Computed values

With r2SCAN meta-GGA, we obtain for LiTi3Co8Si4 (Pm-3m, cubic) (remark: doubtful: it includes the strain energy of another functional's geometry) an energy of mixing from TiCo2Si and LiCo2Si in the Fm-3m structure of 7.658 meV/atom.
With PBEsol+DMFT, we obtain for Ni3GaC (R-3m, rhombohedral) a computed band gap of 0.00 eV.
Calculations on a neutral Ni vacancy (site 3 of 3) in Y2Ni4ZnAs3 (P-4m2) (30-atom cell) with HISS yield a density of states within about 0.4 eV of the Fermi level of 0.349 states/eV per atom.
Measurements on bulk La2Ti2O7 (layered perovskite, P21) find a band gap of 4.05 eV (powder, UV-Vis diffuse reflectance). With HSE06 hybrid DFT, we obtain for the (110) face of lanthanum dititanate (La2Ti2O7) (C2/m, monoclinic) (5.8 Å slab) a computed band gap of 5.07 eV.
With r²SCAN+rVV10, we obtain for a neutral Si vacancy in CoAlSi (P2_1/m, monoclinic) (supercell size: 36 atoms) (remark: doubtful: the average over energy may be far from the value at the Fermi level itself, and can even change the other way) a density of states within about 0.4 eV of the Fermi level of 0.384 states/eV per atom.
With r2SCAN meta-GGA, we obtain for In incorporated on the Sb sublattice in Pt6CuSb (Fm-3m, cubic) (site fraction 1/4) a density of states within about 0.4 eV of the Fermi level of 0.734 states/eV per atom.
Calculations on a neutral B interstitial in Ta2AlC MAX phase (P63/mmc) (32-atom cell, from the pure elements) with DFT (PBEsol) yield a formation energy of 1.92 eV.
With HSE06+D3(BJ), we obtain for ordered InSe0.5S0.5 (Imm2, orthorhombic) an electron effective mass of 0.15 m_e.
Calculations on the (110) Sc6As2S surface (C2/m, monoclinic) (10.6 Å slab) with DFT-LDA yield a density of states within about 0.2 eV of the Fermi level of 1.378 states/eV per atom.
With HSE12, we obtain for the (110) surface of AuZn2Ga (P4/mmm) (4.9 Å film) (remark: doubtful) a work function of 4.39 eV.
With DFT (PBEsol), we obtain for the (10-11) Ta5Nb2Co6 surface (R-3m, rhombohedral) (12.6 Å slab) a work function of 4.31 eV.
Calculations on Sb incorporated on the Ge sublattice (5-fold site) in Na2Cu3Ge4O12 (P-1, triclinic) (site fraction 1/8) with SOGGA11 (remark: not the ground state; doubtful: the moment doesn't fit the electron count, so bands are partly filled on this k-mesh) yield a net spin moment of the cell of 3.444 μB and a largest spin moment on one atom of 0.575 μB.